orthorhombic PbCd$_2$SnS$_4$ (space group #47) by r²SCAN → ΔH$_f$ -0.57 eV/atom
rhombohedral NbVRu$_3$Pb$_2$ (space group #160) by PET-OMAD-S (machine-learned potential) → bulk modulus B$_0$ 183 GPa
orthorhombic Hf$_4$CoNi$_3$Si$_4$ (space group #25) by r²SCAN → ΔH$_f$ -0.41 eV/atom
rhombohedral Ti$_3$MoCu$_4$ (space group #166) by r²SCAN → ΔH$_f$ 0.05 eV/atom
Mg2Zn3S2Te3 (space group R3m), -2% uniaxial strain along [1-100] by r²SCAN+rVV10 → computed minimum direct energy gap 0.988 eV
trigonal Cd$_4$Zn$_2$S$_3$Te$_3$ (space group #156) by PBEsol (remark: without LO-TO splitting) → highest phonon wavenumber at q = 0 (without LO–TO splitting) 314 1/cm
La2Pd2AlInGa4 (space group Pmm2) by PBEsol → DOS within ~0.2 eV of E$_F$ 0.466 states/eV per atom, shear modulus (VRH average) 39.13 GPa, VRH-averaged elastic modulus E 102.4 GPa, Hill-averaged Poisson ratio 0.309, polycrystalline longitudinal elastic wave velocity v$_l$ 4.360 km s⁻¹, v$_t$ (polycrystal) 2.291 km s⁻¹
CrInAl2 (space group I4/mmm) by LDA → magnetization M 0.00 μ_B/atom
tetragonal TaCo (space group #123) by SevenNet-l3i5 (machine-learned potential) (remark: doubtful: it relaxed to a cell whose proportions differ from the given one's by over 8%) → ΔH$_f$ -0.14 eV/atom
tetragonal Sr$_4$Bi$_2$O (space group #139) by vdW-DF-C09 → atomic volume 30.3 A^3/atom
monoclinic Li$_3$AgI$_4$ (space group #7) by r²SCAN → hole effective mass (harmonic mean over directions) 1.008 m0, energy relative to the ordered I-42m structure 0.062 meV/atom
cubic V$_3$PdN (space group #221) by MACE-MPA-0 (machine-learned potential) → polycrystalline longitudinal elastic wave velocity v$_l$ 6.574 km s⁻¹, v$_t$ (polycrystal) 3.317 km s⁻¹, Debye temperature Θ$_D$ from the average sound velocity 481.2 K
Sc5InN6 (space group P2/m) by PET-MAD-S 1.6 (machine-learned potential) → softest optical mode frequency at q = 0 (negative if unstable) 136.0 1/cm
KAlO2 (space group P63/mmc) by r²SCAN → computed bandgap energy 5.34 eV
rhombohedral Sc$_4$As$_3$ (space group #166), at 4 GPa by PET-OMat-S (machine-learned potential) → atomic volume 20.3 A^3/atom
trigonal ZrSnPtS$_6$ (space group #156) by SCAN (remark: doubtful: it includes the strain energy of another functional's geometry) → ΔH$_f$ -0.93 eV/atom
orthorhombic Mg$_2$CdSnSe$_4$ (space group #47) by r²SCAN → DOS within ~0.4 eV of E$_F$ 0.056 states/eV per atom, energy relative to the ordered Pmm2 structure 11.22 meV/atom
CuO2 (space group R-3m) by rev-vdW-DF2 → computed bandgap energy 0.00 eV
rhombohedral Na$_4$CdAs$_2$ (space group #166), +2.4% biaxial strain in the (0001) plane, other dimensions held by PBEsol → computed minimum direct energy gap 0.558 eV
Cu2ZnGeS4 (space group Ama2) by PET-OMat-S (machine-learned potential) → bulk modulus B$_0$ 74 GPa
rhombohedral C$_5$N$_4$ (space group #161) by vdW-DF-C09 → computed minimum direct energy gap 6.036 eV
hexagonal MgIn$_2$P$_2$ (space group #194) by r²SCAN → atomic volume 22.8 A^3/atom
orthorhombic Co$_2$PtNiSi$_4$ (space group #38) by r²SCAN → a-axis lattice constant 3.362 Å, lattice parameter b 5.920 Å, unit cell dimension c 9.618 Å, density 8.396 g/cc, mean nearest-neighbour distance 2.341 Å
monoclinic Ni$_2$V$_2$O$_7$ (space group #15) by SOGGA (remark: not the ground state) → magnetization M 0.36 μ_B/atom
monoclinic Y$_3$PS$_2$ (space group #12), C2/m order by optB88-vdW (remark: doubtful: it includes the strain energy of another functional's geometry) → energy relative to the ordered Immm structure 0.606 meV/atom
rhombohedral Sc$_2$SbSe (space group #166), on the lattice of Sc2SbTe by r²SCAN → mean nearest-neighbour distance 2.934 Å, average distance from the Se site to its 6 nearest neighbors 2.919 Å
monoclinic In$_5$Sn$_2$ (space group #12), +1% uniaxial strain along [100] by SG4 (remark: doubtful) → DOS within ~0.2 eV of E$_F$ 0.462 states/eV per atom
CCl3F3Si (space group C2/m) by r²SCAN+D3(BJ) → atomic volume 20.7 A^3/atom [experiment: volume = 21.24 Å³/atom (diffraction)]
tetragonal BeTl$_2$GeTe$_4$ (space group #121), I-42m order with 33% unlike pairs by vdW-DF2 (remark: doubtful: it includes the strain energy of another functional's geometry) → energy measured from that of the I-42m ordering with an unlike-pair fraction of 100% 43.56 meV/atom
tetragonal Ba$_6$SiGeO$_2$ (space group #121), -3% uniaxial strain along [110] by HSE06 → computed bandgap energy 0.23 eV
orthorhombic Mg$_3$MoN$_4$ (space group #31), +1.5% biaxial strain in the (010) plane, other dimensions held by r²SCAN (remark: doubtful) → average electron effective mass 2.59 m0
LaNi2S4 (space group I41/a), no spin by PBEsol → atomic volume 18.5 A^3/atom